| compound | symmetry | system | observed | theory | calculated band gap [eV] |
|---|---|---|---|---|---|
| SbI₃ | - | two-dimensional structure | - | GGA-PBE | 2.22 |
| rock-salt PbSe | Fm3̄m | (001) slab, 9.3 Å thick layer | bulk PbSe (Fm-3m): band gap = 0.27 eV (powder, diffuse reflectance) | HSE | 1.17 |
| PtRuNb₂ | P4/mmm | (110) slab, 4.0 Å thick layer | - | GGA-PBEsol | 0.00 |
| TiHfPb₂O₆ | I4/m | - | - | SCAN | 2.59 |